DFT results

formula, symmetry, case, method, remark, result, measured
beta-zirconium(IV) molybdate, -, "-2.25% [001] uniaxial strain, lateral dimensions fixed", LC-ωPBE, -, calculated energy gap 9.83 eV, -
Hf-Ru compound Hf2Ru, #123, -, GAM, -, ΔEf -0.46 eV atom⁻¹, -
lanthanum scandium selenide LaScSe2, #166, -, PBEsol, -, "mean density of states in a window of roughly ±0.2 eV centred on EF 0.574 states/eV per atom; mean Fermi velocity ⟨vF⟩ 5.559 10⁵ m/s; Drude ħω_p (rms average over x, y and z) 5.081 eV; ħω_p,ab 4.898 eV; c-axis Drude plasma frequency 5.429 eV; bulk resistivity × MFP, directional mean 13.24 10⁻¹⁶ Ω m²", -
Rb2SeO2F4, #139, -, MS-PBEl, -, volume 19.5 Å³ per atom, -
cesium nickel bromide Cs2NiBr5, #107, -, PBEsol, -, unit-cell edge length a 7.523 Å; lattice parameter c 10.05 Å; calculated density 4.229 g/cm3; nearest-neighbor distance averaged over all atoms 2.689 Å, -
RuIn3, P42/mnm, -1.2% biaxial strain in the (110) plane, HSE06, -, calculated energy gap 0.50 eV, -
lithium scandium rhodium arsenide LiScRhAs, #216, -, PBEsol, -, lowest zone-center optical phonon frequency (negative if imaginary) 164.4 1/cm; optical birefringence (extraordinary minus ordinary) 0.000, -
Y2Pd2O5, P42/m, -, PBEsol, -, elastic tensor component C33 334.0 GPa; elastic tensor component C44 34.68 GPa; ω_max(Γ) of the simulation cell 609.2 1/cm; VRH Poisson's ratio 0.355; longitudinal sound velocity vl (polycrystalline) 5.651 km s⁻¹; polycrystalline transverse sound velocity 2.680 km s⁻¹, -
indium tin antimonide InSnSb, #156, -, WC, -, calculated energy gap 0.00 eV, -
titanium chromium selenide TiCrSe2, #162, -, TM, doubtful, volume 17.4 Å³ per atom, -
rhodium aluminum germanide RhAl6Ge2, #189, -, PET-OMAD-S (machine-learned potential), -, elastic tensor component C44 36.71 GPa; VRH Poisson's ratio 0.300; longitudinal sound velocity vl (polycrystalline) 5.552 km s⁻¹; polycrystalline transverse sound velocity 2.966 km s⁻¹; θD from elastic constants 388.5 K, -
CdCuAgGeSe4, #82, -, PET-OMat-S (machine-learned potential), -, elastic tensor component C44 25.69 GPa; VRH Poisson's ratio 0.341; longitudinal sound velocity vl (polycrystalline) 3.712 km s⁻¹; polycrystalline transverse sound velocity 1.822 km s⁻¹; θD from elastic constants 206.9 K, -
niobium zirconium carbide NbZr2C, #63, -, PET-OMat-S (machine-learned potential), without LO-TO splitting, maximum zone-center phonon frequency (no LO-TO splitting) 473 1/cm, -
manganese(II) carbodiimide, #187, -, AM05, -, volume 11.1 Å³ per atom, -
Ba-Sr-Cu-Ga compound BaSrCu2Ga2, #164, -, r2SCAN, -, ΔEf -0.25 eV atom⁻¹, -
lithium lanthanum titanium oxide LiLaTiO4, #129, -, N12, -, volume 12.0 Å³ per atom, volume 12.28 Å³/atom (diffraction)
gallium bismuth arsenide Ga2BiAs, #160, -, PBEsol, -, volume 27.1 Å³ per atom, -
HfZrO4, Pmmn, +0.75% shear strain between [010] and [100], r2SCAN, without LO-TO splitting, maximum zone-center phonon frequency (no LO-TO splitting) 668 1/cm, -
NaCs2SbSe4, #121, -, PBEsol, -, volume 34.1 Å³ per atom, -
Mg-Hg-Rh-Ni compound MgHg3RhNi, #12, -, PBEsol, -, average bond length from Mg to its 4 closest atoms 2.668 Å; average bond length from Hg to its 4 closest atoms 2.682 Å, -
MoSi2-type PdZr2, -, -, PET-OMAD-S (machine-learned potential), -, volume 19.4 Å³ per atom, volume 19.87 Å³/atom (diffraction)
NaSbS, #11, -, PBEsol, -, ΔEf -0.58 eV atom⁻¹, -
PtRb2F4Cl2, #139, using the Cs2PtF4Cl2 cell parameters, r2SCAN, -, "lowest zone-center optical phonon frequency (negative if imaginary) -63.97 1/cm; ε∞ (isotropic average) 2.482; n_avg (long-wavelength limit, mean over directions) 1.575; optical birefringence (extraordinary minus ordinary) 0.177", -
Ti-Mo-Pt compound TiMoPt6, #123, -, PBEsol, -, net magnetization 0.21 μB/atom, -
Sr4N2HCl, #166, -, PET-MAD-S 1.6 (machine-learned potential), without LO-TO splitting, maximum zone-center phonon frequency (no LO-TO splitting) 754 1/cm, -
rubidium carbide RbC, #189, using the CsC cell parameters, HSE06+BSE, -, Eb^exc of the direct-exciton ground state 1.443 eV; lowest optically allowed excitonic transition energy 3.604 eV; real part of the complex refractive index at 589 nm with excitonic effects 1.815, -
TiGeO4, #119, under biaxial strain of -2% in the (001) plane, r2SCAN, -, strain energy 9.312 meV per atom; average in-plane stress (σxx + σyy)/2 (tensile > 0) -6.755 GPa, -
Sr2PtPd3, R-3m, -, PET-MAD-S 1.6 (machine-learned potential), -, volume 20.2 Å³ per atom, -
Y6Pb3O2, I4/mmm, -, MACE-MPA-0 (machine-learned potential), -, arithmetic mean of the Voigt and Reuss shear moduli 26.93 GPa; polycrystalline Young's modulus (Hill) 69.38 GPa; elastic tensor component C11 89.05 GPa; elastic tensor component C12 48.26 GPa; elastic tensor component C13 26.76 GPa; elastic tensor component C33 109.4 GPa, -
Ta2W3CN4, P-6m2, -, PBEsol, -, calculated density 15.66 g/cm3; nearest-neighbor distance averaged over all atoms 2.178 Å; unit-cell edge length a 2.901 Å; lattice parameter c 14.28 Å; average distance from the W site to its 6 nearest neighbors 2.177 Å, -
CsRb2BiF6, R3, -, HSE06+BSE, -, Eb^exc of the direct-exciton ground state 1.981 eV; lowest optically allowed excitonic transition energy 4.257 eV; real part of the complex refractive index at 589 nm with excitonic effects 1.616, -
Zr-Ag-In compound Zr2AgIn, #47, -, HSE06, -, calculated energy gap 0.00 eV, -